DFT results

Experimentally, SrO (Fm-3m) has a highest zone-centre phonon of 224 cm⁻¹.
Task: estimate the DFT-LDA result for zinc-blende SrO (remark: without LO-TO splitting).
Answer: highest-frequency Γ mode without LO–TO splitting 346 1/cm

Q: What does TASK give for GeSi5C6 [Pmm2]?
A: The calculated band-gap energy is 1.93 eV.

Q: What does r²SCAN+D3(BJ) give for HfSn3S4Se4 [P3m1] (remark: without LO-TO splitting)?
A: The highest-frequency Γ mode without LO–TO splitting is 328 1/cm.

Q: What does DFT (r2SCAN) give for Be3ZnCd2S4Se2 [P1]?
A: The ε∞ (isotropic average) is 5.640 and the isotropically averaged refractive index n(λ → ∞) is 2.375.

Task: estimate the DFT (PBEsol) result for InGa2PAs2 [Cm] (remark: without LO-TO splitting).
Answer: highest-frequency Γ mode without LO–TO splitting 347 1/cm

Q: What does hybrid DFT (HSE06) give for PtAgCu2 [P4mm] (lattice fixed to that of NiAgCu2)?
A: The calculated band-gap energy is 0.00 eV.

Task: estimate the HSEsol result for MgYAuAg [F-43m].
Answer: calculated band-gap energy 0.00 eV

Q: What does PET-OMat-S (machine-learned potential) give for Zr2RhP [Amm2]?
A: The enthalpy of formation is -1.06 eV per atom.

Task: estimate the AM05 result for VCrPt4 [Pmmm] (uniaxial strain ε = +1.5% along [010]).
Answer: net spin moment 0.23 μ_B/atom

Task: estimate the optB88-vdW result for MgPbSSe [C2/m].
Answer: enthalpy of formation -1.13 eV per atom

Task: estimate the DFT (r2SCAN) result for ordered MgSe0.5Te0.5 [R-3m].
Answer: lowest zone-center optical phonon frequency (negative if imaginary) 78.06 1/cm, orientation-averaged phonon thermal conductivity at room temperature 2.593 W/m·K, phonon thermal conductivity perpendicular to the c-axis at room temperature 2.485 W/m·K, κL,c(300 K) 2.811 W/m·K and lattice thermal conductivity (κxx + κyy + κzz)/3 at room temperature with one isotope per element 2.624 W/m·K

Q: What does DFT-LDA give for Rb2SrCd2O4 [C2/m]?
A: The mean atomic volume is 18.8 Å3/atom.

Task: estimate the DFT (r2SCAN) result for Al7P4Sb3 [R3m] (lattice fixed to that of Ga7P4Sb3).
Answer: lowest zone-center optical phonon frequency (negative if imaginary) 37.12 1/cm

Q: What does DFT-LDA give for Ir3Li [P4/mmm] (lattice fixed to that of Ir3Zn) (remark: doubtful)?
A: The density of electronic states g(E) within roughly 0.2 eV on either side of the Fermi level is 0.698 states/eV per atom.

Q: What does r²SCAN+D3(BJ) give for KNaZr2O6 [Cm]?
A: The mean atomic volume is 13.9 Å3/atom.

Task: estimate the MEAM (force field) result for CoPt8 [I4/mmm] ((001)-plane biaxial strain: +1.5%, cell clamped out of plane).
Answer: lowest zone-center optical phonon frequency (negative if imaginary) 92.59 1/cm